Computed values

| crystal | space group | system | functional | remark | valence band maximum below the vacuum level [eV] | measured |
|---|---|---|---|---|---|---|
| ordered In0.5Ga0.5Se | C2/m, monoclinic | atomically thin sheet, 2 layers thick | HSE12 | - | 6.27 | - |
| Sr2NF | Fd-3m | (001) surface, 10.6 Å film | r2SCAN+D4 | - | 2.49 | - |
| alpha-Sn | - | (311) facet, 7.9 Å film with H-terminated surfaces | PBEsol+D3(BJ) | - | 4.87 | - |
| Sn2CaTe3 | Immm, orthorhombic | (010) facet, 9.4 Å thick layer | HSE06 | - | 4.35 | - |
| Y2CrMnO6 | P21/c | (010) surface, 8.5 Å film | r2SCAN | not the ground state | 4.63 | - |
| CuYS2 | P3m1, trigonal | (11-20) facet, 7.7 Å thick layer | MS1 | - | 4.45 | - |
| InSbSe | Cm, monoclinic | atomically thin sheet, 2 layers thick | r2SCAN+rVV10 | doubtful | 4.97 | - |
| VCrRbCl6 | - | (11-20) slab, around 9 angstroms thick, outermost chlorine swapped out for fluorine | PBEsol | doubtful: the cells may differ in a second way, such as a distortion that only some of them made, so their differences needn't come from the stated change | 4.13 | - |
| ScZrTaO6 | P42nm | (100) surface, 4.8 Å film | PBEsol | - | 7.73 | - |
| Cs2Te3 | Cmc21 | (110) surface, 6.9 Å film | HSE06@PBE | - | 4.43 | - |
| Sn2PbSe2Te | P3m1, trigonal | (11-20) facet, 8.6 Å thick layer | PBEsol | - | 4.60 | - |
| MoWS3Se | Cm, monoclinic | atomically thin sheet, 3 layers thick | rVV10 | doubtful | 5.78 | - |
| Al3GaInP5 | Imm2, orthorhombic | (010) facet, 7.8 Å thick layer | HSE06 | - | 5.94 | - |
| ordered HfS1.6Se0.4 | C2/m, monoclinic | atomically thin sheet, 1 ML | HSE06+D3(BJ) | - | 6.71 | - |
| PdRbCsS2 | Imm2, orthorhombic | (010) facet, 11.0 Å thick layer | HSE03 | - | 4.33 | - |
| Ca3SiO4Br2 | P-1, triclinic | (110) facet, 8.8 Å thick layer | r2SCAN | - | 6.10 | - |
| ordered In0.4Al0.6Sb | I-4m2, tetragonal | (100) facet, 8.9 Å thick layer | MGGAC | - | 5.38 | - |
| TaGaO4 | C2/m, monoclinic | (110) facet, 7.2 Å thick layer | HSE12s | - | 8.42 | - |
| In2Sb4Te9 | Cm, monoclinic | atomically thin sheet, 2 layers thick | r2SCAN+D4 | doubtful | 5.19 | - |
| ZnBe3O4 | I-42m, tetragonal | (100) facet, 10.0 Å thick layer | PBEsol | - | 6.87 | - |
| HgIn6Te4 | P-1, triclinic | (110) facet, 8.1 Å thick layer | r2SCAN+SOC | - | 4.69 | - |
| As2O3 | P21 | sheet, 1 layer | HSE12 | - | 7.07 | - |
| Sn3Zr2S7Se3 | Cm, monoclinic | atomically thin sheet, 1 ML | LDA | - | 6.41 | - |
| ZrSe2 | P-6m2 | sheet, 5 layers | r2SCAN+D3(BJ) | - | 5.82 | ZrSe2 (P-3m1): ionisation energy 6.12 eV (single crystal, (001) face, photoemission) |